Simulation summary

| Formula | Symmetry | Theory | Result | measured |
|---|---|---|---|---|
| SrZn4Si2 | Cmmm | r2SCAN | colour CIELAB (L*) 82; colour CIELAB (a*) -1; colour CIELAB (b*) -2; colour CIELAB (C*) 2 | - |
| RbGeP | Cm | HSE06 | theoretical least direct gap 2.70 eV; theoretical band gap with spin-orbit coupling 2.64 eV | - |
| CrRh6Ir2 | C2/m | r2SCAN | mean Bader charge (Cr) 1.06 e; mean Bader charge (Rh) -0.07 e; mean Bader charge (Ir) -0.33 e | - |
| SrNiIn2 | Cmcm | r2SCAN | elastic constant (C44) 28.5 GPa; elastic constant (C55) 17.7 GPa; elastic constant (C66) 20.6 GPa | - |
| Zn2Ge3O8 | C2/m | r2SCAN | elastic constant (C46) -24.0 GPa | - |
| UIClF | R3m | r2SCAN+rVV10 shifted to the HSE06 gap | refractive index at 589 nm (across c) 2.09; refractive index at 589 nm (along c) 2.02 | - |
| In2CrWO8 | Cmmm | r2SCAN+U | electron effective mass 28.00 m_e | - |
| Pd3Au2In2 | C2/m | r2SCAN | field gradient Vzz (In) 4.76 ×10²¹ V/m²; field gradient's asymmetry (In) 0.18; quadrupole coupling size (In) 88.9 MHz; highest NQR line (In) 14.8 MHz | - |
| Ca2Pd3Al9 | Cmcm | r2SCAN | volume 17 Å³/atom | - |
| SrMg3Zn | P2_1/m | r2SCAN | volume 26 Å³/atom | - |
| ScPtZn | Cmcm | r2SCAN | shear modulus 53.3 GPa; Young's modulus 141 GPa; Poisson ratio 0.32; density 9.89 g/cm³; hydrostatic bulk modulus 131 GPa; universal anisotropy index 0.27 | - |
| La2AgAl5 | Cmcm | r2SCAN | electrons per atom (filled shells, La 5d) 2.3; band centre from the Fermi level (filled shells, La 5d) -2.18 eV; electrons per atom (filled shells, La 4f) 0.1; band centre from the Fermi level (filled shells, La 4f) -1.65 eV; electrons per atom (filled shells, Ag 4d) 9.7; band centre from the Fermi level (filled shells, Ag 4d) -5.39 eV | - |
| Hf3Ni3PdAs4 | Pm | r2SCAN | shear modulus 66.5 GPa; Young's modulus 173 GPa; Poisson ratio 0.30; density 10.4 g/cm³; hydrostatic bulk modulus 144 GPa; universal anisotropy index 0.13 | - |
| Y3BO6 (yttrium oxyborate) | Cmc2_1 | r2SCAN | elastic constant (C11) 271 GPa; elastic constant (C12) 74.3 GPa; elastic constant (C13) 104 GPa; elastic constant (C22) 226 GPa; elastic constant (C23) 93.9 GPa; elastic constant (C33) 312 GPa | - |
| MgPd5Pt2 | Pbam | r2SCAN | states at Fermi level with spin-orbit coupling 1.13 per eV per atom | - |
| Fr2K2OI2 | I4/mmm | r2SCAN+rVV10 shifted to the HSE06 gap | theoretical onset above band gap 0.10 eV; onset of direct absorption at 10 per μm 4.22 eV; direct absorption at 589 nm 0.00 per μm; efficiency of an ideal solar cell 0.5 μm thick by direct absorption 11.8 % | - |
| CdZnTeSe | R3m | r2SCAN+rVV10 | shear modulus 18.2 GPa; Young's modulus 48.6 GPa; Poisson ratio 0.34; density 5.65 g/cm³; hydrostatic bulk modulus 49.8 GPa; universal anisotropy index 0.92 | - |
| PuSb2 | Cmce | r2SCAN+rVV10 | band centre from the Fermi level (filled shells, Sb 5p) -2.50 eV | - |
| NbCrCo | Imma | r2SCAN | field gradient Vzz (Nb) -1.44 ×10²¹ V/m²; field gradient's asymmetry (Nb) 0.55; quadrupole coupling size (Nb) 11.2 MHz; highest NQR line (Nb) 1.81 MHz; field gradient Vzz (Cr) -1.77 ×10²¹ V/m²; field gradient's asymmetry (Cr) 0.62 | - |
| Zr2FePtBi2 | I-42d | r2SCAN | field gradient Vzz (Zr) 0.55 ×10²¹ V/m²; field gradient's asymmetry (Zr) 0.41; quadrupole coupling size (Zr) 2.34 MHz; highest NQR line (Zr) 0.682 MHz; field gradient Vzz (Fe) 0.45 ×10²¹ V/m²; field gradient's asymmetry (Fe) 0.00 | - |
| Zr6AgO | P-1 | r2SCAN | colour CIELAB (L*) 79; colour CIELAB (a*) 1; colour CIELAB (b*) 1; colour CIELAB (C*) 1 | - |
| Ta2Ni | Fmmm | r2SCAN | volume 15 Å³/atom | Ta2Ni (I4/mcm): volume = 15.69 Å³/atom (diffraction) |
| EuCu(CO3)2 | C2/c | r2SCAN+U | site moments (Eu) 6.33 μB; site moments (Cu) -0.30 μB | - |
| Ca2SbO2Se2 | C2/m | r2SCAN | quadrupole coupling size (Sb) 86.2 MHz; highest NQR line (Sb) 23.7 MHz; field gradient Vzz (O) 6.43 ×10²¹ V/m²; field gradient's asymmetry (O) 0.05; quadrupole coupling size (O) 3.98 MHz; highest NQR line (O) 1.19 MHz | - |